Calculated properties

| crystal | symmetry | system | method | remark | result | expt. |
|---|---|---|---|---|---|---|
| TaRhCoCu | No. 216 | - | r2SCAN | - | volume per atom 13 Å³/atom | - |
| In4Al3P6As | R3m | - | HSE06 | - | calculated Eg (direct) 1.917 eV | - |
| LaNi2C4 | I41/amd | - | PBEsol | without LO-TO splitting | ω_max(Γ) 757 1/cm | - |
| Mg2MnN3 | P-1 | - | PET-OMat-S (machine-learned potential) | - | Hill shear modulus 46.41 GPa; isotropic Young's modulus in the Voigt–Reuss–Hill (VRH) scheme 116.6 GPa; Hill-averaged Poisson ratio 0.257; longitudinal wave speed cL in a polycrystal 6.513 km s⁻¹; polycrystalline transverse sound velocity 3.727 km s⁻¹; Debye temperature (elastic) 537.6 K | - |
| plumbous iodide | No. 62 | - | PBEsol | - | volume per atom 43 Å³/atom | PbI2 (R-3m): volume 41.84 Å³/atom (diffraction) |
| BaCdIrZn6 | P3m1 | - | HISS | - | volume per atom 19 Å³/atom | - |
| CH4N2O | No. 62 | P = 2 GPa | HSE06+D3 | - | volume per atom 7 Å³/atom | - |
| C4H7BrClNS2 | No. 9 | - | r2SCAN+SOC | doubtful | directionally averaged hole effective mass (harmonic mean) 6.819 m0 | - |
| Ru2Ge | No. 194 | - | PET-OMat-S (machine-learned potential) | without LO-TO splitting | ω_max(Γ) 249 1/cm | - |
| In2Al3AsSb4 | No. 8 | - | r2SCAN | - | ⟨dNN⟩ (In site, 4-fold coordination) 2.784 angstrom | - |
| C14H8Fe2N6O4S4 | P-1 | at 6 GPa | HSE06+D3 | - | total magnetic moment per atom 0.1 μB/atom | - |
| rutile niobium(IV) oxide | - | - | HISS | - | average DOS within approximately ±0.2 eV of the Fermi level 0.196 states/eV per atom | - |
| Ta3TiMo2Pt2 | No. 107 | - | EAM (force field) | - | volume per atom 17 Å³/atom | - |
| Sr2LuBiO6 | No. 12 | +0.8% (010) biaxial strain | PBEsol | - | energy difference ΔE with respect to the unstrained lattice 1.355 meV atom⁻¹; average in-plane stress (tensile positive) 2.096 GPa | - |
| WCu3 | No. 123 | - | TPSS | - | average DOS within approximately ±0.2 eV of the Fermi level 0.537 states/eV per atom; average band velocity magnitude at EF 5.082 10⁵ m/s | - |
| Zr2VFe3 | No. 166 | parallel magnetic moments | TM | - | total magnetic moment per atom 0.3 μB/atom | - |